1. MgLa2HfO6 [R-3]: SevenNet-l3i5 (machine-learned potential) E_form -3.35 eV per atom
2. LaPdZn2Al intermetallic [Imm2, #44]: r2SCAN E_form -0.58 eV per atom
3. A15 V3Pb: mBEEF E_form 0.11 eV per atom
4. MgPt2Si [I4/mmm]: r2SCAN E_form -0.60 eV per atom
5. Ca2Pd2Sn intermetallic [Immm, #71]: r2SCAN E_form -0.82 eV per atom
6. NaLiZnSnSe4 [Pc, #7]: PBEsol+D3(BJ) E_form -0.69 eV per atom
7. fluorite-type platinum dialuminide [Fm-3m, #225]: MACE-MPA-0 (machine-learned potential) E_form -0.90 eV per atom; vs experimental value: formation enthalpy -252 kJ/mol, or -0.8706 eV/atom (quoted from the de Boer and Pretorius compilations)
8. Cu2PbS2Se [Imm2]: r2SCAN E_form -0.32 eV per atom
9. Pt3SeS5 [P3m1, #156]: r2SCAN (remark: doubtful: it includes the strain energy of another functional's geometry) E_form -0.46 eV per atom
10. In5NAs4 [Imm2, #44]: r2SCAN E_form -0.24 eV per atom
11. lithium hexafluoroarsenate(V) [C2/m, #12]: PBEsol E_form -2.41 eV per atom
12. barium palladium oxide (BaPdO3) [C2/m, #12]: WC E_form -1.72 eV per atom
13. barium calcium hafnium oxide (BaCaHf2O6) [Imm2, #44]: r²SCAN+D3(BJ)-ATM (remark: doubtful: it includes the strain energy of another functional's geometry) E_form -3.65 eV per atom
14. Hg2SiSe4 [I-4]: PBEsol E_form -0.31 eV per atom
15. indium gallium aluminum arsenide (InGa3AlAs5) [R3m, #160]: r2SCAN E_form -0.46 eV per atom
16. VRu2Zn intermetallic [P4/mmm, #123]: vdW-DF3-opt2 E_form -0.23 eV per atom
17. Ga5B3As8 [R3m, #160]: r2SCAN E_form -0.13 eV per atom
18. Cu2CdPbS2Se2 [Fmm2]: PET-MAD-S 1.6 (machine-learned potential) E_form -0.41 eV per atom
19. Nb2S3Se [Pm, #6]: r²SCAN+rVV10 E_form -1.22 eV per atom
20. strontium calcium gallium arsenide (SrCa2Ga2As4) [C2/m, #12]: r2SCAN E_form -0.98 eV per atom
21. Sb2CrO2Se3 [I4/mmm, #139]: r2SCAN E_form -0.69 eV per atom
22. strontium zinc oxide (SrZn2O3) [Immm, #71]: SevenNet-0 (machine-learned potential) E_form -1.86 eV per atom
23. barium aluminum telluride (Ba2AlTe4) [P2_1/m, #11]: HSE06 E_form -1.38 eV per atom
24. Hf2TiO6 [P-3m1]: r²SCAN+D3(BJ) E_form -3.35 eV per atom
25. Sr2Ge3Al [P-6m2]: r²SCAN+SOC E_form -0.51 eV per atom
26. Mg5ZrPd3Zn3 intermetallic [Imm2, #44]: PBEsol E_form -0.39 eV per atom
27. silver zirconium phosphide (Ag2ZrP2) [P-3m1, #164]: OFR2 E_form -0.48 eV per atom
28. Mg5S3Te2 [Imm2, #44]: revTPSS (remark: doubtful: it includes the strain energy of another functional's geometry) E_form -1.22 eV per atom
29. TiIr2Cu intermetallic [P4/mmm, #123]: HSE06 (remark: doubtful: it includes the strain energy of another functional's geometry) E_form -0.57 eV per atom
30. niobium carbide (Nb3C2) [R-3c, #167]: HSE06 E_form -0.69 eV per atom
31. Ba3SeTe2 [Immm]: LDA E_form -1.89 eV per atom
32. Hg2Pb2SSeTe2 [Cmm2]: revTPSS (remark: doubtful: it includes the strain energy of another functional's geometry) E_form -0.12 eV per atom